First-principles data

## Ti3Cu2Zn (space group P4/mmm)
HSE06 hybrid DFT results
net magnetization: 0.5 μ_B/atom

## tetragonal Cu<sub>2</sub>InAlS<sub>4</sub> (space group I-42m)
r2SCAN+rVV10 results
calculated lowest direct bandgap: 0.903 eV

## tetragonal MgZnCdHgSe<sub>4</sub> (space group I-4)
MACE-MPA-0 (machine-learned potential) results
formation energy: -0.7 eV per atom

## Rb2InBiI6 (space group R-3, no. 148)
HSE06 hybrid DFT results
calculated lowest direct bandgap: 1.456 eV

## trigonal MgScTi (space group P3m1)
HSE12 results
electronic density of states near the Fermi level (within about 0.2 eV): 0.558 states/eV per atom
mean Fermi speed: 2.790 10⁵ m/s
polycrystalline shear modulus in the Voigt-Reuss-Hill approximation: 44.16 GPa
E<sub>Hill</sub>: 107.9 GPa
c<sub>11</sub>: 139.9 GPa
c<sub>12</sub>: 43.03 GPa

## trigonal KLiMgTe<sub>2</sub> (space group P3m1)
r2SCAN meta-GGA results
ρ: 3.424 g/cm^3
average distance from each atom to its closest neighbor: 2.918 Å
lattice parameter along the a axis: 4.668 Å
c: 8.368 Å
⟨d⟩ from the Mg site to its 4 NNs: 2.835 Å

## trigonal CaZn<sub>7</sub>O<sub>8</sub> (space group P3m1), under biaxial strain of +1.5% in the (10-10) plane
DFT (PBEsol) results
atomic volume: 12 Å^3/atom

## orthorhombic Hg<sub>2</sub>ZnSeTe<sub>2</sub> (space group Imm2)
r2SCAN+D3(BJ)+SOC results
formation energy: -0.3 eV per atom

## monoclinic TiNi<sub>2</sub>Pt<sub>2</sub> (space group C2/m)
DFT (PBEsol) results
formation energy: -0.5 eV per atom

## Y6Si3Te2S (space group C2/m)
DFT (PBEsol) results
bulk elastic modulus: 75 GPa

## CaLaPd (space group Cmcm)
HSE06 hybrid DFT results
atomic volume: 32 Å^3/atom

## monoclinic YNi<sub>3</sub>ZnAl (space group P2/m), same cell size and shape as CaNi<sub>3</sub>ZnAl
r2SCAN meta-GGA results
electronic density of states near the Fermi level (within about 0.2 eV): 0.658 states/eV per atom
isotropically averaged Drude plasma energy: 4.857 eV
bulk resistivity × MFP, directional mean: 10.98 10⁻¹⁶ Ω m²

## tetragonal YTiC (space group P4/nmm), same cell size and shape as YTiO
DFT (PBEsol) results
frequency of the lowest Γ-point optical mode (negative values denote imaginary frequencies): 113.8 1/cm

## cubic ScAuZnAl (space group F-43m)
DFT-LDA results
electronic density of states near the Fermi level (within about 0.2 eV): 0.291 states/eV per atom
mean Fermi speed: 8.048 10⁵ m/s

## zircon-type HfSiO<sub>4</sub>
DFT-LDA results
atomic volume: 11 Å^3/atom
experiment: volume 10.73 Å³/atom (diffraction)

## Ba4ClF7 (space group Pm)
HSE06 hybrid DFT results
formation energy: -3.8 eV per atom